CoNi3 [I4/mmm] was studied in DFT (LDA), where its density of states N(E) averaged over approximately EF ± 0.2 eV equals 1.228 states/eV per atom, its mean magnitude of the group velocity on the Fermi surface equals 2.646 10⁵ m/s, its DOS spin polarization near EF equals -72.46 %, its Hill shear modulus equals 126.7 GPa, its isotropic Young's modulus in the Voigt–Reuss–Hill (VRH) scheme equals 326.8 GPa and its second-order elastic constant C11 equals 361.7 GPa. Within DFT-PBEsol, NbGe [Immm] (-0.75% uniaxial strain along [100]) is found to have a density of states N(E) averaged over approximately EF ± 0.2 eV of 0.329 states/eV per atom, a mean magnitude of the group velocity on the Fermi surface of 3.101 10⁵ m/s, a ΔE vs. the undeformed cell of 0.465 meV/atom and a σ_uniaxial (tensile > 0) of -0.837 GPa. ordered Hf0.125Zr0.875 [Immm] was studied in SCAN+rVV10, where its density of states N(E) averaged over approximately EF ± 0.2 eV equals 1.005 states/eV per atom. In experiments on unstrained MnCo2Ge (Fm-3m), the ordered moment is 3.25 μB (for Mn, XMCD). Within DFT-PBEsol, Heusler MnCo2Ge (-1% biaxial strain in the (111) plane) is found to have a density of states N(E) averaged over approximately EF ± 0.2 eV of 0.314 states/eV per atom, a mean magnitude of the group velocity on the Fermi surface of 5.083 10⁵ m/s, a DOS spin polarization near EF of 97.46 %, a maximum spin magnetic moment on a single atom of 2.964 μB, a ΔE vs. the undeformed cell of 3.351 meV/atom and a mean biaxial stress (tension positive) of -4.854 GPa.